Al$_3$Ga$_4$N$_7$ in R3m by mBJ → conduction-band effective mass 0.29 mₑ
Cu3Ge in P-6m2, +1.5% biaxial strain in the (0001) plane by PET-OMat-S (machine-learned potential) → strain energy per atom 3.194 meV per atom, average in-plane normal stress (+ tensile, − compressive) 2.318 GPa
Hf2ZrMoC4 in C2/m by DFT (PBEsol) → density of states within about 0.2 eV of the Fermi energy 0.356 states/eV per atom
Si$_2$TiW in Pmc2$_1$ by DFT (r2SCAN) → volume 14.3 Å³/atom
Ir$_5$PtW$_6$ in Pmm2, pressurized to 10 GPa by DFT (r2SCAN) → density of states within about 0.4 eV of the Fermi energy 0.524 states/eV per atom
IrCo2Ni in P4/mmm, at 12 GPa by DFT (PBE) → lowest optical phonon frequency at Γ (imaginary shown as negative) 131.2 cm^-1
As$_3$Ga$_4$P in R3m, -3% uniaxial strain parallel to [0001] by GFN1-xTB (tight binding) → strain energy per atom 6.655 meV per atom, tension-positive uniaxial stress -3.022 GPa
CdHgSSe in P3m1 by PET-MAD-S 1.6+D3(BJ) (machine-learned potential) → lowest optical phonon frequency at Γ (imaginary shown as negative) 29.58 cm^-1
HfTiN2 in P4/mmm by DFT (r2SCAN) → density 9.928 g/cm3, mean nearest-neighbour (NN) spacing 2.198 angstrom, a-axis lattice constant 3.111 angstrom, unit-cell edge length c 4.396 angstrom, mean bond length between the Ti site and its 6 nearest neighbours 2.199 angstrom
Mg$_4$O$_6$Pd in R$\bar{3}$c by MACE-MPA-0 (machine-learned potential) → formation energy from the elements -2.00 eV per atom
PdSeTe in P3m1 by PBE+D3(BJ) → a-axis lattice constant 3.912 angstrom, unit-cell edge length c 14.58 angstrom, density 8.070 g/cm3, mean nearest-neighbour (NN) spacing 2.608 angstrom, shortest bond length from Te to its first coordination sphere 2.651 angstrom, maximum first-shell Te–neighbour separation r$_{max}$ 2.660 angstrom
gallium(III) phosphide in F$\bar{4}$3m, with the lattice vectors of InP by DFT (PBE) (remark: without LO-TO splitting) → maximum zone-center phonon frequency (no LO-TO splitting) 250 cm^-1 [experiment: unstrained GaP (zincblende, F-43m): highest zone-centre phonon 365 cm⁻¹ (quoted experimental phonon frequency)]
GeO$_4$Si in Cmmm by rigid-ion Morse (force field) (remark: without LO-TO splitting) → maximum zone-center phonon frequency (no LO-TO splitting) 1003 cm^-1
S$_7$SeSn$_4$ in R3m by PBE+D3 (remark: doubtful) → direction-averaged hole mass m$_h$ (harmonic mean) 1.095 mₑ
MgNi2F8 in I422 by PBE+U → magnetic moment per atom 0.18 μB/atom
aluminium phosphide in F$\bar{4}$3m, with the lattice vectors of AlAs by optB88-vdW → incompressibility 47 GPa [experiment: unstrained AlP (F-43m): bulk modulus 95 GPa]
FeInLi$_2$O$_4$ in I$\bar{4}$m2 by SevenNet-0 (machine-learned potential) (remark: without LO-TO splitting) → maximum zone-center phonon frequency (no LO-TO splitting) 546 cm^-1
AlN$_4$Sc$_3$ in R$\bar{3}$m, under uniaxial strain of -2.4% in the [0001] direction, other dimensions fixed by DFT (PBEsol) → mean nearest-neighbour (NN) spacing 2.159 angstrom, shortest bond length from Al to its first coordination sphere 2.097 angstrom, maximum first-shell Al–neighbour separation r$_{max}$ 2.100 angstrom
CoNi$_2$Si$_6$ in P$\bar{3}$m1 by SevenNet-0 (machine-learned potential) → volume 13.2 Å³/atom
GeSiW in I4mm by WC → density of states within about 0.2 eV of the Fermi energy 0.180 states/eV per atom, ⟨v$_F$⟩ 4.740 10⁵ m/s
CdZn3O4 in I-42m by DFT (r2SCAN) → formation energy from the elements -1.52 eV per atom
lithium bismuthate in R$\bar{3}$c, pressurized to 2.5 GPa by revTPSS → volume 11.9 Å³/atom
Bi$_2$STe$_2$ in R$\bar{3}$m, biaxial ε$_∥$ = +3.6%, (0001) plane by PBEsol+D3(BJ) (remark: without LO-TO splitting) → maximum zone-center phonon frequency (no LO-TO splitting) 187 cm^-1
BaMn2Ge2O7 in Cmcm by DFT (r2SCAN) → magnetic moment per atom 0.00 μB/atom
InN$_2$Sc in Pmm2, biaxial ε$_∥$ = -1.5%, (001) plane by DFT (PBEsol) → volume 11.7 Å³/atom
O$_8$SbSi$_2$Ta in I$\bar{4}$m2 by MACE-MPA-0 (machine-learned potential) → elastic stiffness c44 60.52 GPa, Poisson's ratio (Voigt–Reuss–Hill average) 0.348, polycrystalline longitudinal elastic wave velocity v$_l$ 6.998 km s⁻¹, polycrystalline shear wave velocity 3.379 km s⁻¹, Debye temperature from elastic constants 499.0 K
zinc blende mercuric telluride, with the lattice vectors of CdTe by DFT (PBE) (remark: without LO-TO splitting) → maximum zone-center phonon frequency (no LO-TO splitting) 103 cm^-1 [experiment: HgTe (zinc blende, F-43m): highest zone-centre phonon 116 cm⁻¹ (film, 1.5 K, resonant Raman scattering)]
rhombohedral perovskite caesium germanium iodide by DFT (r2SCAN) (remark: doubtful) → average high-frequency dielectric constant 5.275, n$_{avg}$ (long-wavelength limit, mean over directions) 2.297
CsCl-type ruthenium monosilicide by DFT (r2SCAN) → a-axis lattice constant 2.915 angstrom, density 8.658 g/cm3, mean nearest-neighbour (NN) spacing 2.525 angstrom [experiment: a = 2.913 Å (powder), density 8.5 g/cm³ (β, B2)]
NbS$_7$SeW$_3$ in P3m1 by PBE+D3(BJ) → density 7.305 g/cm3, mean nearest-neighbour (NN) spacing 2.432 angstrom, a-axis lattice constant 3.203 angstrom, unit-cell edge length c 24.25 angstrom, mean bond length between the W site and its 6 nearest neighbours 2.434 angstrom
KNa$_2$S$_3$ in Amm2 by DFT (PBE) → a-axis lattice constant 5.642 angstrom, cell length b 13.71 angstrom, unit-cell edge length c 8.013 angstrom, density 1.942 g/cm3, mean nearest-neighbour (NN) spacing 2.563 angstrom, shortest bond length from S to its first coordination sphere 2.138 angstrom
GaNaSeTe in P4mm by PET-OMat-S (machine-learned potential) → volume 24.9 Å³/atom